DFT results

[HSE06+D3(BJ)] Bi3S3O2 (I4/mmm, tetragonal), [100] axis strained uniaxially by -1.5%: calculated E_g = 0.56 eV
[DFT-LDA] 3R-AgInO2, [1-100] axis strained by +2.4%, remaining dimensions unchanged: lowest optical phonon frequency at Γ (imaginary shown as negative) = 79.69 cm-1
[PET-MAD-S 1.6 (machine-learned potential)] Ge2SSe (I41/amd), at 2 GPa: mean atomic volume = 20.5 Å^3/atom
[DFT (PBEsol)] KCuF2 (I-42d): mean atomic volume = 15.4 Å^3/atom
[r2SCAN meta-GGA] Nb2MoAl (Ama2, orthorhombic), lattice parameters set to W2MoAl values (remark: doubtful): electrical resistivity at 300 K = 109.4 micro-ohm cm
[r2SCAN meta-GGA] AuRhSe2 (R-3m, rhombohedral): ΔH_f = -0.38 eV atom⁻¹
[DFT (PBEsol)] NaBeAs (P4/nmm, tetragonal) (remark: doubtful: two programs disagree under PBEsol): direction-averaged lattice contribution to the thermal conductivity at room temperature = 8.422 W/(m·K), κ_L perpendicular to c at room temperature = 10.79 W/(m·K), κ_L along the c axis at room temperature = 3.678 W/(m·K), isotropic average of the lattice thermal conductivity tensor at room temperature in the absence of isotopic disorder = 8.422 W/(m·K)
[r2SCAN meta-GGA] Ba2InO3F (P4/nmm, tetragonal): mean atomic volume = 17.4 Å^3/atom
[DFT (PBEsol)] ordered Al0.25In0.375Ga0.375N (P3m1, trigonal): mean atomic volume = 12.6 Å^3/atom
[r2SCAN meta-GGA] CsCuC2 (P4/mmm, tetragonal): ΔH_f = 0.17 eV atom⁻¹
[r2SCAN meta-GGA] LuVO4 (Cmcm, orthorhombic) (remark: without LO-TO splitting): highest phonon wavenumber at q = 0 (without LO–TO splitting) = 946 cm-1; vs lab value: LuVO4 (I41/amd): highest zone-centre phonon = 899 cm⁻¹ (Raman)
[HSE03] P-Ti3AlC: mean atomic volume = 14.3 Å^3/atom